DFT results

crystal, space group, case, theory, remark, result, measured
orthorhombic InGa2As3, Pmm2, "neutral gallium vacancy (VGa) (site 3 of 3), 24-atom supercell, elemental reference states", PBEsol, doubtful, formation energy 2.92 eV, -
orthorhombic LaZn3Ge, Fmm2, -, WC, -, density of states within about 0.4 eV of the Fermi level 0.273 states/eV per atom, -
orthorhombic TlMnCl3 (001) surface, Pnma, film thickness 21.7 Å, HSE06, -, computed band gap 3.63 eV, -
Fe4CoAl2, R-3m, "(0001) surface, 17.3 Å film", HSE06, doubtful: it includes the strain energy of another functional's geometry, surface energy 2.68 J/m2, -
trigonal HgZn2S2Se, P3m1, -, Stillinger-Weber (force field), -, lowest optical phonon at the zone centre (negative if imaginary) 60.07 cm⁻¹, -
trigonal Y2SSeH2, P-3m1, -, HSE06, -, lattice constant a 3.793 Å; lattice constant c 7.598 Å, -
monoclinic MgAgInSeS2, Cm, -, LDA, -, volume 24.1 Å³/atom, -
tetragonal ScZrRuCo, P4mm, -, PBEsol, -, bulk modulus 158 GPa, -
CdSnGeO5, C2/c, "neutral O vacancy (site 1 of 3), 32-atom cell, from the pure elements", PBEsol, -, formation energy 3.52 eV, -
hexagonal Nb2IrCo3 (10-10) surface, P6_3/mmc, film thickness 12.3 Å, PBEsol, -, density of states within about 0.2 eV of the Fermi level 1.286 states/eV per atom, -
cubic In3Te4, P-43m, "lead dopant on an indium site (PbIn), 1 in every 12 substituted", vdW-DF3-opt2, -, density of states within about 0.4 eV of the Fermi level 0.445 states/eV per atom, -
rhombohedral BaCaPtAl, R3m, -, PET-MAD-S 1.6 (machine-learned potential), -, shear modulus (Hill average) 15.22 GPa; Young's modulus (Hill average) 39.60 GPa; elastic constant C11 64.96 GPa; elastic constant C12 30.07 GPa; elastic constant C13 17.71 GPa; elastic constant C33 45.88 GPa, -
trigonal HfV3In2C2, P3m1, "molybdenum dopant on a vanadium site (Mo_V) (site 3 of 3), 1 in every 12 substituted", r²SCAN, -, substitution energy 0.60 eV, -
monoclinic LiH3NI, P2_1, "neutral hydrogen vacancy (VH) (site 1 of 3), simulation box of 24 atoms", r²SCAN+D3(BJ), -, net spin moment of the cell 1 μB, -
monoclinic ordered Cd0.5Zn0.375Hg0.125Se0.5Te0.5, Cm, -, PBEsol, -, formation energy -0.40 eV/atom, -
monoclinic ordered HMg0.5Hg0.5OF, Pm, -, PBEsol, -, mean electronic relative permittivity 3.283; long-wavelength refractive index (mean over directions) 1.812, -
Zr3Pt5, P4/mmm, "Hf substituting for Zr (14-fold site), 1 in 12", r²SCAN+rVV10, -, density of states within about 0.4 eV of the Fermi level 0.423 states/eV per atom, -
monoclinic HfPt7, C2/m, "neutral hafnium-on-platinum antisite (HfPt) (next to 12 Pt), simulation box of 32 atoms", PBEsol, -, density of states within about 0.4 eV of the Fermi level 0.740 states/eV per atom, -
Ca2AgAuAs2, -, "(11-20)-oriented slab, ~9 Å thick, outermost Ag replaced by Cu", r²SCAN, -, ionization energy 4.25 eV, -
EuHg3, -, "(0001)-oriented slab, ~8 Å thick, outermost Eu replaced by La", HSE06, -, work function 3.73 eV, -
Ti5MoCu2, I4/mmm, "neutral Mo vacancy, 32-atom cell, from the pure elements", LDA, doubtful: it includes the strain energy of another functional's geometry, formation energy 3.05 eV, -
orthorhombic CaCu2O4, Pmna, "cadmium dopant on a copper site (CdCu), 1 in every 8 substituted", r²SCAN+D4, doubtful: it includes the strain energy of another functional's geometry, substitution energy 0.70 eV, -
antiferrodistortive SrTiO3, -, "molybdenum dopant on a strontium site (MoSr), 1 in every 8 substituted", SCAN0, "doubtful: the moment doesn't fit the electron count, so bands are partly filled on this k-mesh", computed widest gap near the Fermi level 2.288 eV; computed gap between filled and empty levels 0.000 eV; net spin moment of the cell 2.75 μB; largest spin moment on one atom 2.551 μB, "SrTiO3 (perovskite, I4/mcm): band gap 3.25 eV (single crystal, 8 K, time-gated photoluminescence)"
tetragonal UIr2Ge2 (100) surface, P4/nmm, film thickness 8.3 Å, HSE06, not the ground state; doubtful: it includes the strain energy of another functional's geometry, surface energy 1.56 J/m2, -
monoclinic Be2ZnSe3 (010) surface, Cc, film thickness 16.9 Å, PET-OMAD-S (machine-learned potential), -, surface energy 0.50 J/m2, -
monoclinic ZrReSe4, C2/m, -, r²SCAN, doubtful: it includes the strain energy of another functional's geometry, formation energy -0.85 eV/atom, -
Ag, Cmcm, -, PBEsol, -, volume 16.7 Å³/atom, Ag (Fm-3m): volume 17.06 Å³/atom (diffraction)
tetragonal Au3InSb2, I4/mmm, -, PBEsol, -, volume 22.5 Å³/atom, -
tetragonal H4NI, P4/nmm, "2D sheet, number of layers: 2", rVV10, -, ionization energy 6.68 eV, -
monoclinic La4SnAsS2, P2/m, -, LDA, -, density of states within about 0.4 eV of the Fermi level 0.334 states/eV per atom, -
tetragonal HfGaAl (001) surface, P4/nmm, film thickness 14.0 Å, r²SCAN+D3(BJ)-ATM, -, work function 4.14 eV, -
tetragonal Hf2Zr2NbN5 (110) surface, I4mm, film thickness 9.0 Å, PBEsol, -, computed band gap 0.00 eV, -